Simulation summary

## Tl2YbP2S7 [C2/m]
r2SCAN+rVV10 results
mean atomic volume: 25 Å³/atom

## rhombohedral Cs1 Hg2 I6 Na1 [R-3]
r2SCAN+rVV10 results
mean atomic volume: 49 Å³/atom

## monoclinic Co1 S3 Ti1 Tl1 [P2_1/m]
r2SCAN results
mean atomic volume: 21 Å³/atom

## hexagonal Co3 Ge2 Sn1 [P6/mmm]
r2SCAN results
mean atomic volume: 14 Å³/atom

## K2Na4Co2O5 [P42/mnm]
r2SCAN+U results
mean atomic volume: 16 Å³/atom
experiment: volume 15.95 Å³/atom (diffraction)

## hexagonal Au1 C2 S1 Ta4 [P-6m2]
r2SCAN results
mean atomic volume: 14 Å³/atom

## Ba2PbPaS6 [P21/c]
r2SCAN+rVV10 results
mean atomic volume: 28 Å³/atom

## tetragonal Cs2 O5 Pu1 [P4/mmm]
r2SCAN+rVV10 results
mean atomic volume: 23 Å³/atom

## tetragonal Ag2 Mg1 Pd5 [I4/mmm]
r2SCAN results
mean atomic volume: 16 Å³/atom

## tetragonal Cu2 Gd1 Ho1 O2 S2 [P4mm]
r2SCAN results
mean atomic volume: 15 Å³/atom

## trigonal As2 La1 Ni2 Zr1 [P-3m1]
r2SCAN results
mean atomic volume: 18 Å³/atom

## tetragonal Ag4 Ca2 Ga3 Mg1 [P-4m2]
r2SCAN results
mean atomic volume: 21 Å³/atom

## monoclinic Ag2 Ca2 S6 U1 [C2/m]
r2SCAN+rVV10 results
mean atomic volume: 24 Å³/atom

## cubic Ag1 Ga1 Zn4 [F-43m]
r2SCAN results
mean atomic volume: 16 Å³/atom

## Hf6FeZn5 [Immm]
r2SCAN results
mean atomic volume: 17 Å³/atom

## Pt6Ge2Si [P-62m]
r2SCAN results
mean atomic volume: 15 Å³/atom

## ZrCoAl [Pnma]
r2SCAN results
mean atomic volume: 16 Å³/atom

## orthorhombic Be1 Gd1 Rb1 Te3 [Cmcm]
r2SCAN+rVV10 results
mean atomic volume: 33 Å³/atom

## KCdIn6 [P4/mmm]
r2SCAN results
mean atomic volume: 29 Å³/atom

## monoclinic As1 K2 O1 Sn1 [P2_1/m]
r2SCAN+rVV10 results
mean atomic volume: 25 Å³/atom

## orthorhombic La2 Ni1 S5 Ti1 [Cmc2_1]
r2SCAN results
mean atomic volume: 20 Å³/atom

## hexagonal Ba1 Ca6 Sr2 [P-6m2]
r2SCAN results
mean atomic volume: 49 Å³/atom

## ludwigite (Mg2FeO2(BO3))
r2SCAN+U results
mean atomic volume: 10 Å³/atom

## tetragonal Pt1 Si1 Th1 [I4_1md]
r2SCAN results
mean atomic volume: 21 Å³/atom